Q: What does HSE06 give for Hf2TaO2N3 (Cmcm) (temperature: 300, grain: 20)?
A: The κph at 300 K along the most thermally conductive direction, from the BTE at the HSE06 level is 17.59 W/(m K), the isotropic average of κl at 300 K in the absence of isotopic disorder (HSE06 Boltzmann transport calculation) is 15.20 W/(m K), the τ_4ph⁻¹/τ_tot⁻¹ for heat-carrying phonons at T = 300 K (HSE06, Boltzmann equation) is 5.5 %, the cutoff MFP giving half of the total lattice thermal conductivity at 300 K by the BTE with the HSE06 hybrid functional is 81.6 nm, the a-axis lattice thermal conductivity at 300 K (BTE, HSE06) is 16.56 W/(m K) and the κ_lat along the b axis at 300 K from the phonon Boltzmann equation in HSE06 is 11.31 W/(m K).

Q: What does r2SCAN give for Mo19 Si5 (Pmmm) (spin-orbit: if heavy)?
A: The ω_log (r2SCAN, with any SOC correction) is 22.9 meV, the intrinsic London penetration depth from r²SCAN, with any correction for spin-orbit coupling is 64 nm, the ξ_clean (r²SCAN, incl. spin-orbit coupling correction, if any) is 176 nm, the superconducting gap variation across the Fermi surface (r2SCAN, SOC-corrected where applicable) is 43 % and the λ⟨ω²⟩ (r2SCAN, with any SOC correction) is 319 meV².

Task: estimate the r²SCAN, of the electrons alone, at long wavelengths result for B4 Ge1 O14 Si1 Sr4 (P1).
Answer: birefringence 0.023 and index of refraction 1.721

Q: What does r²SCANh give for Cs2 Ge3 Hf3 O16 Rb1 Sb1 (Cmc2₁)?
A: The high-frequency relative permittivity is 2.48, the minimum optical phonon frequency at q = 0 is 25 cm-1 and the ω_max(Γ) with LO–TO splitting is 885 cm-1.

Task: estimate the HSE06+D3 result for 1T-tin(IV) selenide (P-3m1).
Answer: mean atomic volume 25 Å³/atom
In the lab, it shows a volume of 25.64 Å³/atom (diffraction).

Task: estimate the r2SCAN result for tetragonal CeC2 (I4/mmm) (no spin).
Answer: volumetric mass density 6.10 g/cm3, cohesive energy of the solid 6.68 eV atom⁻¹ and total density of states (TDOS) at EF 1.128 per eV per atom
In experiments on CeC2 (I4/mmm), the density is 5.56 g/cm³ (X-ray density).

Task: estimate the r²SCAN+rVV10 result for the Bi1 In1 Pb3(42-3) surface (Cm).
Answer: surface energy γ 0.5 J m-2

Q: What does r2SCAN give for O3 Sn1 Zr1 (R3m)?
A: The mean atomic volume is 15 Å³/atom.